Simulation summary

germanium(II) sulfide (Cmcm) was studied in DFT (LDA), where its energy relative to the Pnma phase equals 24.53 meV/atom. BaSbCl (Cc) (+1.5% uniaxial strain along [010], other dimensions held) was studied in DFT-PBE (remark: without LO-TO splitting), where its highest-frequency Γ mode without LO–TO splitting equals 115 cm⁻¹. Experiment gives unstrained MnBi2Te4 (R-3m) a volume of 31.69 Å³/atom (diffraction). MnBi2Te4 (R-3m) ([11-20] axis strained uniaxially by +4.5%) was studied in PBE+D3(BJ) (remark: not the ground state), where its volume per atom equals 31.0 Å³/atom. Within LAK, L11 NiCu (R-3m) is found to have a volume per atom of 11.5 Å³/atom. Re2RuB2 (P4/mbm) was studied in DFT-r2SCAN, where its enthalpy of formation equals -0.11 eV atom⁻¹. Experiment gives Bi2Te3 (R-3m) a smallest direct gap of 0.18 eV. Within HSEsol, dibismuth tritelluride (R-3m) is found to have a calculated direct band gap of 0.496 eV. Within rSCAN, a 2D form of HfPbSe2Te2 is found to have a density of electronic states g(E) within roughly 0.2 eV on either side of the Fermi level of 0.369 states/eV per atom. Within DFT-PBEsol, C16 Al2Cu is found to have a density of electronic states g(E) within roughly 0.4 eV on either side of the Fermi level of 0.343 states/eV per atom. Within WC, WMoN2 (Pmm2) (remark: doubtful: it includes the strain energy of another functional's geometry) is found to have an enthalpy of formation of -0.39 eV atom⁻¹. Within DFT-r2SCAN, InGa2P2As (Cm) is found to have an enthalpy of formation of -0.44 eV atom⁻¹. As measured, BiTaO4 (Pnna) has a volume of 13.72 Å³/atom (diffraction). Within SevenNet-0 (machine-learned potential), bismuth orthotantalate (I41/a) is found to have a volume per atom of 13.7 Å³/atom. Cd2STe (P3m1) was studied in revPBE+D3 (remark: without LO-TO splitting), where its highest-frequency Γ mode without LO–TO splitting equals 260 cm⁻¹.